Computed values

According to r²SCAN+rVV10, rock-salt NNd has a cell length a of 5.140 Å. In the lab, it shows a = 5.14 Å (NaCl type).
According to SCAN, rock-salt HK has a cell length a of 5.626 Å. Measurements on it find a = 5.71 Å (powder, 300 K).